First-principles data

Compound & Symmetry & Case & experiment & Theory & Remark & Result \\
\hline
triclinic InAl9Sb10 & #1 & tin atom occupying an aluminum lattice site (Sn(Al)) (site 9 of 9), 1/18 substitution & - & r²SCAN & - & a-axis length 4.417 Å; cell parameter along the b axis 7.646 Å; lattice parameter c 18.16 Å; average distance from the dopant site to its 4 nearest neighbors 2.868 Å; per-atom volume change ΔV/V_0 1.240 % \\
monoclinic Cu3Si & #12 & indium atom occupying a silicon lattice site (In(Si)), 1/8 substitution & - & r²SCAN & - & a-axis length 5.135 Å; cell parameter along the b axis 5.129 Å; lattice parameter c 7.653 Å; average distance from the dopant site to its 12 nearest neighbors 2.652 Å; per-atom volume change ΔV/V_0 2.287 % \\
orthorhombic Ca2Au4AgAl3 & #21 & indium atom occupying an aluminum lattice site (In(Al)) (5-fold site), 1/9 substitution & - & r²SCAN & - & a-axis length 6.209 Å; cell parameter along the b axis 6.152 Å; lattice parameter c 10.96 Å; average distance from the dopant site to its 5 nearest neighbors 2.763 Å; per-atom volume change ΔV/V_0 1.531 % \\
InCrO2 & R-3m & Ni substituting for Cr, 1 in 7 & - & r²SCAN & - & a-axis length 2.998 Å; lattice parameter c 19.42 Å; average distance from the dopant site to its 6 nearest neighbors 2.058 Å; per-atom volume change ΔV/V_0 -0.488 % \\
BaCaMn2O5 & P4/mmm & - & - & r²SCAN & not the ground state & a-axis length 3.873 Å; lattice parameter c 7.527 Å \\
Ga3PAs2 & Cc & - & - & HSE06 & - & a-axis length 6.862 Å; cell parameter along the b axis 11.89 Å; lattice parameter c 6.860 Å; volumetric mass density 4.909 g/cc; average nearest-neighbour interatomic distance 2.398 Å; conventional unit cell angle β 109.4 degrees \\
alpha-V2O5 & #59 & - & a = 11.493, b = 3.562, c = 4.369 Å (powder X-ray diffraction, on the paper's own axes) & r²SCAN & - & a-axis length 3.541 Å; cell parameter along the b axis 11.52 Å; lattice parameter c 4.373 Å \\
trigonal BaTa2O6 & #162 & ruthenium atom occupying a tantalum lattice site (Ru(Ta)), 25% Ru doping & - & HSE06 & - & a-axis length 5.308 Å; lattice parameter c 5.710 Å; average distance from the dopant site to its 6 nearest neighbors 1.951 Å; per-atom volume change ΔV/V_0 -1.146 % \\
Ba2TiO4 & P21/c & Zr substituting for Ti, 1 in 4 & - & r²SCAN & - & a-axis length 6.213 Å; cell parameter along the b axis 7.721 Å; lattice parameter c 11.93 Å; average distance from the dopant site to its 4 nearest neighbors 1.961 Å; per-atom volume change ΔV/V_0 2.253 % \\
YNiIn2 & Cmcm & - & a = 4.315, b = 10.42, c = 7.3 Å (diffraction, on the paper's own axes) & r²SCAN & - & a-axis length 4.318 Å; cell parameter along the b axis 10.47 Å; lattice parameter c 7.290 Å \\
Ba2CdS3 & Pnma & Ca substituting for Ba (10-fold site), 1 in 16 & - & r²SCAN & - & a-axis length 8.970 Å; cell parameter along the b axis 4.361 Å; lattice parameter c 17.23 Å; average distance from the dopant site to its 10 nearest neighbors 3.386 Å; per-atom volume change ΔV/V_0 -1.151 % \\
MgZn3Ga2 & Immm & In substituting for Mg, 1 in 6 & - & r²SCAN & - & a-axis length 4.098 Å; cell parameter along the b axis 7.966 Å; lattice parameter c 12.56 Å; average distance from the dopant site to its 15 nearest neighbors 3.096 Å; per-atom volume change ΔV/V_0 1.519 % \\
La3YO6 & P-6m2 & F substituting for O, 1 in 18 & - & r²SCAN & - & a-axis length 6.253 Å; lattice parameter c 6.450 Å; average distance from the dopant site to its 4 nearest neighbors 2.517 Å; per-atom volume change ΔV/V_0 0.041 % \\
Fe3Pd13 & Amm2 & Ag substituting for Pd (site 3 of 7), 1 in 26 & - & r²SCAN & - & a-axis length 7.699 Å; cell parameter along the b axis 7.651 Å; lattice parameter c 7.944 Å; average distance from the dopant site to its 12 nearest neighbors 2.785 Å; per-atom volume change ΔV/V_0 0.429 % \\
orthorhombic Mn6GeGa & #38 & - & - & PBEsol & - & a-axis length 4.094 Å; cell parameter along the b axis 5.295 Å; lattice parameter c 8.559 Å; volumetric mass density 8.447 g/cc; average nearest-neighbour interatomic distance 2.417 Å; mean bond length at the Mn site for 12-fold coordination 2.543 Å \\
orthorhombic CaPd2Sb & #62 & lanthanum atom occupying a calcium lattice site (La(Ca)), 1/8 substitution & - & r²SCAN & - & a-axis length 7.678 Å; cell parameter along the b axis 7.192 Å; lattice parameter c 6.142 Å; average distance from the dopant site to its 11 nearest neighbors 3.233 Å; per-atom volume change ΔV/V_0 0.676 % \\
hexagonal Ti2PtPdIn2 & #187 & - & - & r²SCAN & - & a-axis length 4.638 Å; lattice parameter c 5.561 Å \\
orthorhombic Ca3SiO & #74 & cadmium atom occupying a calcium lattice site (Cd(Ca)) (11-fold site), 16.7% Cd doping & - & r²SCAN & - & a-axis length 6.610 Å; cell parameter along the b axis 9.510 Å; lattice parameter c 6.610 Å; average distance from the dopant site to its 2 nearest neighbors 2.631 Å; per-atom volume change ΔV/V_0 0.164 % \\
Al7P6As & R3m & - & - & r²SCAN & - & a-axis length 3.892 Å; lattice parameter c 66.82 Å \\
rocksalt InAs & #225 & tantalum atom occupying an indium lattice site (Ta(In)), 1/16 substitution & - & r²SCAN & - & a-axis length 5.678 Å; average distance from the dopant site to its 6 nearest neighbors 2.665 Å; per-atom volume change ΔV/V_0 -0.301 % \\
cubic MgZrPtAg & #216 & titanium atom occupying a zirconium lattice site (Ti(Zr)), 1/8 substitution & - & r²SCAN & - & a-axis length 6.576 Å; average distance from the dopant site to its 8 nearest neighbors 2.754 Å; per-atom volume change ΔV/V_0 -1.147 % \\
Fr2NbF6 & P-3m1 & - & - & PBEsol & - & a-axis length 6.404 Å; lattice parameter c 5.078 Å \\
monoclinic Hg2InAlCl4 & #8 & lead atom occupying an indium lattice site (Pb(In)), 1/4 substitution & - & r²SCAN & - & a-axis length 6.042 Å; cell parameter along the b axis 13.31 Å; lattice parameter c 6.351 Å; average distance from the dopant site to its 8 nearest neighbors 3.183 Å; per-atom volume change ΔV/V_0 -0.235 % \\
monoclinic AgIn2SbTe2 & #8 & zinc atom occupying an indium lattice site (Zn(In)), 1/12 substitution & - & r²SCAN & - & a-axis length 7.933 Å; cell parameter along the b axis 13.77 Å; lattice parameter c 7.542 Å; average distance from the dopant site to its 4 nearest neighbors 2.690 Å; per-atom volume change ΔV/V_0 -1.706 % \\
monoclinic Al8P2As3Sb3 & #8 & - & - & r²SCAN & - & a-axis length 26.91 Å; cell parameter along the b axis 4.109 Å; lattice parameter c 7.122 Å \\
tetragonal CaNiSiGe2 & #107 & - & - & r²SCAN & - & a-axis length 4.227 Å; lattice parameter c 9.716 Å; volumetric mass density 5.206 g/cc; average nearest-neighbour interatomic distance 2.458 Å; smallest interatomic separation 2.218 Å \\
Chevrel-phase Mo6SnSe8 & - & gallium atom occupying a tin lattice site (Ga(Sn)), 1/4 substitution & - & r²SCAN & - & a-axis length 9.632 Å; lattice parameter c 11.94 Å; average distance from the dopant site to its 8 nearest neighbors 3.151 Å; per-atom volume change ΔV/V_0 0.074 % \\
trigonal HfTa2Cr8Al & #156 & niobium atom occupying a tantalum lattice site (Nb(Ta)) (next to 12 Cr, 3 Hf and 1 Ta), 1/6 substitution & - & r²SCAN & - & a-axis length 4.866 Å; lattice parameter c 7.984 Å; average distance from the dopant site to its 16 nearest neighbors 2.904 Å; per-atom volume change ΔV/V_0 0.075 % \\
orthorhombic Pd8AuIn2 & #71 & - & - & r²SCAN & - & a-axis length 4.237 Å; cell parameter along the b axis 7.092 Å; lattice parameter c 12.13 Å; volumetric mass density 11.65 g/cc; average nearest-neighbour interatomic distance 2.714 Å; smallest interatomic separation 2.682 Å \\
monoclinic ZrSSe & #6 & - & - & r²SCAN+D3(BJ) & - & a-axis length 6.460 Å; cell parameter along the b axis 3.732 Å; lattice parameter c 12.04 Å \\
W13Cr3 & Amm2 & - & - & r²SCAN & - & a-axis length 6.240 Å; cell parameter along the b axis 8.798 Å; lattice parameter c 8.835 Å \\
L12 TiPd3 & #221 & - & a = 3.82 Å (diffraction) & r²SCAN & - & a-axis length 3.898 Å; volumetric mass density 10.29 g/cc; average nearest-neighbour interatomic distance 2.756 Å; smallest interatomic separation 2.756 Å \\